Computed values

r²SCAN+rVV10 gives NaTaO3 (Cmcm) a density of 7.17 g/cm^3, a decomposition energy (negative if stable) of -54 meV per atom and an atomisation energy per atom of 6.54 eV per atom. Experimentally, NaTaO3 (perovskite type, Pnma) has a density of 7.119 g/cm³ (X-ray cell volume).
DFT (r2SCAN) predicts that a (001) slab of Zr$_{6}$C$_{3}$O$_{2}$ (C2/m, #12) has a surface formation energy of 1.63 J m⁻².
DFT (r2SCAN) gives hexagonal Laves phase ScFe$_{2}$ (P6$_{3}$/mmc, #194) a G of 55 GPa and an E of 142 GPa.
hybrid DFT (HSE06) predicts that Cd31TiO16Te16 (C2) has a calculated E$_{g}$ of 0.00 eV.
r²SCAN+U predicts that Cr$_{8}$Hf$_{7}$ZrF$_{48}$ (I4/mmm, #139) (remark: the magnetic order is undecided) has a net spin moment of 0.00 Bohr magnetons per atom.
hybrid DFT (HSE06) gives PtTe7Se32 (P1) a calculated E$_{g}$ of 0.78 eV.
DFT (r2SCAN) predicts that CeAl$_{4}$ (I4/mmm, #139) has a volume per atom of 20.6 Å^3/atom.
DFT (r2SCAN) predicts that 6H-Ba$_{3}$SrTa$_{2}$O$_{9}$ has a density of 6.74 g/cm^3, a decomposition energy (negative if stable) of -20 meV per atom and an atomisation energy per atom of 6.57 eV per atom.
r²SCAN+rVV10 predicts that a (112) slab of Th$_{2}$In (I4/mcm, #140) has a work function of 3.50 eV.
DFT (r2SCAN) gives ZrIrSn (P$\bar{6}$2m, #189) a heat of formation of -0.81 eV per atom.
the study of a defect (r²SCAN, against HSE06's band edges, with one trapped carrier's self-interaction removed) gives a chlorine interstitial defect in Ag$_{3}$NSeO$_{3}$ (R3c, #161) a formation energy of the defect with the Fermi level at mid-gap, under growth conditions that favour it of 2.56 eV and an interstitial formation energy at mid-gap (elemental reference) of 1.20 eV.
DFT (r2SCAN) gives a (112) slab of Er$_{2}$B$_{4}$C (Immm, #71) a surface formation energy of 1.66 J m⁻².
r²SCANh gives K$_{4}$(CO$_{3}$)$_{2}$·3H$_{2}$O (C2/c, #15) a calculated E$_{g}$ of 5.77 eV.
hybrid DFT (HSE06) predicts that SrAl2O4 (P6322) has a calculated E$_{g}$ (direct) of 5.37 eV and a calculated energy gap including spin-orbit interaction of 5.15 eV. As measured, SrAl2O4 (P21) has an optical gap of 6.5 eV (onset of fundamental absorption in VUV spectra) and a band gap of 6.5 eV.
r²SCAN+U predicts that RbFeTi$_{3}$O$_{8}$ (Cm, #8) has a K$_{0}$ of 144 GPa.
DFT (r2SCAN) predicts that aluminum diboride (P6/mmm, #191) has an elongation of the Wulff polyhedron of 1, a flatness of the equilibrium crystal habit of 1.56, a largest {hkl} Wulff area fraction of 44 %, a Wulff-averaged surface energy of 1.453 J m⁻², a ΔE$_{f}$ (5 nm particle) of 0.055 eV per atom and a degree of sphericity of the equilibrium crystal habit of 0.92.
the study of a defect (r²SCAN+rVV10, against HSE06's band edges) gives a hydrogen interstitial defect in BiAs$_{2}$S$_{4}$ (P1, #1) a formation energy of the defect with the Fermi level at mid-gap, under growth conditions that favour it of 0.62 eV.
DFT (r2SCAN) gives thortveitite-type yttrium disilicate a G of 62 GPa and an E of 164 GPa. Measurements on Y2Si2O7 (C2/m) find a shear modulus of 65 GPa and a Young's modulus of 188 GPa (beta (type C), ceramic, 300 K, nanoindentation).
r²SCAN+rVV10 predicts that a (111) slab of copper (Fm$\bar{3}$m, #225) has a work function of 4.95 eV. As measured, it has a work function of 4.76 eV ((111) face, photoelectric).
DFT (r2SCAN) predicts that a (110) slab of Ru$_{2}$Be$_{2}$Ga (P4/mbm, #127) has a surface formation energy of 2.30 J m⁻².
DFT (r2SCAN) gives a (01$\bar{1}$2) slab of Ca$_{7}$PbZr$_{8}$(BO$_{3}$)$_{16}$ (R$\bar{3}$, #148) a surface formation energy of 0.77 J m⁻².
DD-r²SCANH with spin-orbit coupling gives ScIn$_{3}$S$_{6}$ (R3, #146) a calculated E$_{g}$ of 2.59 eV.
hybrid DFT (HSE06) predicts that CaY$_{2}$O$_{4}$ (Fd$\bar{3}$m, #227) has a calculated E$_{g}$ of 5.81 eV.
DFT (r2SCAN) gives Zr$_{12}$Al$_{12}$C$_{4}$S (R3m, #160) (ISPIN = 1) a volume per atom of 16.9 Å^3/atom.
DFT (r2SCAN) predicts that YBi15Nb16O64 (P1) has a net spin moment of 0.00 Bohr magnetons per atom.
DFT (r2SCAN) gives Li$_{2}$MgIn (Fm$\bar{3}$m, #225) a volume per atom of 18.6 Å^3/atom.
DFT (r2SCAN) gives a neutral N vacancy in HfTa2N4 (Cmcm) a M$_{tot}$(with vacancy) − M$_{tot}$(pristine) of 0.00 Bohr magnetons.
r²SCAN+rVV10 gives PbSnO$_{2}$ (Pmmn, #59) a G of 9 GPa and an E of 25 GPa.
r²SCAN+rVV10 gives a (110) slab of K$_{2}$HgO$_{2}$ (I4/mmm, #139) an ionization potential (IP) of 4.29 eV.
DD-r²SCANH with spin-orbit coupling gives scheelite-type strontium molybdate (I4$_{1}$/a, #88) a calculated E$_{g}$ of 6.64 eV.
DFT (r2SCAN) gives a (10$\bar{1}$0) slab of RuIr$_{2}$Si$_{2}$ (P$\bar{3}$m1, #164) a work function of 4.54 eV.
hybrid DFT (HSE06) gives YSc2N3 (P-3m1) a volume per atom of 12.4 Å^3/atom.